Simulation summary

DFT-PBEsol run on BaMgAg2Al in I-4m2 finished: volume = 24.1 Å³/atom
SOGGA11 run on monoclinic zinc mercury selenide (ZnHgSe2) in Cm, +2% uniaxial deformation along [001] finished: volume = 28.3 Å³/atom
vdW-DF2 run on orthorhombic Br5 Cl1 Na2 V2 in Amm2 (remark: not the ground state) finished: volume = 31.0 Å³/atom
HSEsol run on orthorhombic intermetallic TaMo5 in Cmmm finished: volume = 15.5 Å³/atom
PET-OMAD-S (machine-learned potential) run on tetragonal intermetallic YZnGa3 in I4mm finished: volume = 18.1 Å³/atom
DFT-PBEsol run on BaLaNi2P2 in P-3m1 finished: volume = 19.9 Å³/atom
WC run on orthorhombic intermetallic Y2Ru2Zn in Immm finished: volume = 19.4 Å³/atom
DFT-r2SCAN run on monoclinic hafnium(IV) nitride in C2/m finished: volume = 13.0 Å³/atom [experiment: Hf3N4 (I-43d): volume = 10.75 Å³/atom (diffraction)]